Simulation summary

SbCl3 (R-3), at 1 GPa by r²SCAN+D3(BJ) => unit cell dimension a 7.042 angstrom, unit-cell parameter c 16.60 angstrom, density ρ 3.188 g/cc, mean NN distance 2.433 angstrom, average distance from the Sb site to its 3 nearest neighbors 2.433 angstrom [observed: SbCl3 (orthorhombic, Pnma) at ambient pressure: density = 3.14 g/cm³ (298 K)]
ZrGeTe4 (No. 36) by PBE+D3(BJ) => unit cell dimension a 3.957 angstrom, lattice parameter b 15.63 angstrom, unit-cell parameter c 10.90 angstrom, density ρ 6.639 g/cc, mean NN distance 2.739 angstrom [observed: a = 3.979, b = 15.93, c = 10.996 Å (150 K, diffraction, on the paper's own axes)]
Ga4As3Bi (Pmm2), at 2 GPa by PBEsol => unit cell dimension a 4.069 angstrom, lattice parameter b 8.159 angstrom, unit-cell parameter c 5.769 angstrom, density ρ 6.179 g/cc, mean NN distance 2.463 angstrom, smallest first-neighbour distance of arsenic 2.419 angstrom
BaSrZr2O6 (No. 38) by PBEsol => unit cell dimension a 8.297 angstrom, lattice parameter b 5.870 angstrom, unit-cell parameter c 5.883 angstrom, density ρ 5.835 g/cc, mean NN distance 2.207 angstrom
Ba2Ni3P4 (No. 72) by PBE => unit cell dimension a 9.258 angstrom, lattice parameter b 12.27 angstrom, unit-cell parameter c 5.934 angstrom
Pb4S2SeTe (No. 6) by rev-vdW-DF2 (remark: doubtful) => unit cell dimension a 4.355 angstrom, average distance from the Pb site to its first coordination shell 2.984 angstrom
BC2P (P2221) by PBE => unit cell dimension a 4.056 angstrom, lattice parameter b 4.079 angstrom, unit-cell parameter c 4.035 angstrom, density ρ 3.273 g/cc, mean NN distance 1.711 angstrom, smallest first-neighbour distance of carbon 1.659 angstrom
MnPTe3 (C2/m) by rev-vdW-DF2 => unit cell dimension a 7.318 angstrom, lattice parameter b 11.16 angstrom, unit-cell parameter c 6.854 angstrom, density ρ 5.942 g/cc, mean NN distance 2.493 angstrom, lattice parameter β (conventional cell) 110.6 deg
MnNiV2O6 (No. 2) by PBE+U => unit cell dimension a 5.150 angstrom, lattice parameter b 5.245 angstrom, unit-cell parameter c 7.555 angstrom
ZnSiO3 (C2/m) by PBE => unit cell dimension a 12.29 angstrom, lattice parameter b 2.851 angstrom, unit-cell parameter c 5.816 angstrom, density ρ 4.792 g/cc, mean NN distance 1.775 angstrom, lattice parameter β (conventional cell) 105.8 deg [observed: ZnSiO3 (amorphous): density = 3.86 g/cm³ (glass)]
InScN2 (No. 156), uniaxial strain ε = +2% along [1-100] by PBEsol => unit cell dimension a 3.584 angstrom, unit-cell parameter c 5.405 angstrom, density ρ 5.255 g/cc, mean NN distance 2.113 angstrom, smallest first-neighbour distance of nitrogen 2.095 angstrom, longest N bond length in the first coordination shell 2.182 angstrom
CuPt-ordered Ga2PAs (R3m) by PBEsol => unit cell dimension a 3.922 angstrom, unit-cell parameter c 19.22 angstrom, density ρ 4.773 g/cc, mean NN distance 2.379 angstrom, smallest first-neighbour distance of gallium 2.354 angstrom, longest Ga bond length in the first coordination shell 2.448 angstrom